Q: What does r²SCAN+rVV10 give for the (11-1) surface of AgGaTeSe (Cc)?
A: The surface energy is 0.5 J/m².

Q: What does r2SCAN meta-GGA give for a (112)-oriented surface of niobium zinc silicide Nb4ZnSi (P4/mcc)?
A: The work function is 4.1 eV.

Task: estimate the r²SCAN+rVV10 result for a (001)-oriented surface of zirconium copper antimonide Zr2CuSb3 (P-4m2).
Answer: work function 4.7 eV

Q: What does r²SCAN+rVV10 give for CrAsO4 (Pnma)?
A: The largest atomic moment is 2.37 μB, the magnetisation is 0.00 T and the lead of parallel spins over the best other order is -2 meV per magnetic atom.

Q: What does r2SCAN meta-GGA give for modified-fluorite ruthenium oxide?
A: The shear modulus is 159 GPa and the Young's modulus is 399 GPa.

Q: What does r2SCAN meta-GGA give for the (101) intermetallic Sc6Rh2Sn surface (Immm)?
A: The work function is 3.9 eV.

Q: What does r2SCAN meta-GGA give for the (110) intermetallic BaCuSn2 surface (Cmcm)?
A: The surface energy is 0.6 J/m².

Q: What does r²SCAN+rVV10 give for the bismuth indium tin selenide Bi3InSn2Se8 (C2/m)?
A: The volume is 28 Å³ per atom.

Q: What does r2SCAN meta-GGA give for the copper manganese telluride Cu2MnTe3 (P21/m)?
A: The shear modulus is 11 GPa and the Young's modulus is 28 GPa.

Task: estimate the r²SCAN+rVV10 result for the potassium lead zinc chloride K8Pb3ZnCl16 (C2/m).
Answer: bulk modulus 22 GPa

Q: What does r²SCANh give for SnGe7Si16S48 (C2)?
A: The volume is 23 Å³ per atom.

Task: estimate the r²SCAN+rVV10 result for keatite (silicon(IV) oxide) (P43212).
Answer: volume 13 Å³ per atom
Experimentally, SiO2 (P43212) has a volume of 13.34 Å³/atom (diffraction).

Q: What does r²SCAN+rVV10 give for the sodium silver chloride Na4AgCl5 (Immm)?
A: The volume is 21 Å³ per atom.

Task: estimate the r2SCAN meta-GGA result for Hg2Rb3Cl2F5 (I4/mmm).
Answer: density 5.19 g/cm³, energy above competing phases 1 meV/atom and cohesive energy 2.95 eV/atom

Q: What does the study of a defect (r²SCAN, along one configuration coordinate) give for Fe incorporated on the Te sublattice (Fe_Te) in TeSO4 (Cc)?
A: The width of the defect's emission band at half its height, at 300 K is 0.60 eV and the defect's Huang-Rhys factor is 12.6.

Task: estimate the r2SCAN meta-GGA result for B2 OsTi (Pm-3m).
Answer: shear modulus 147 GPa and Young's modulus 372 GPa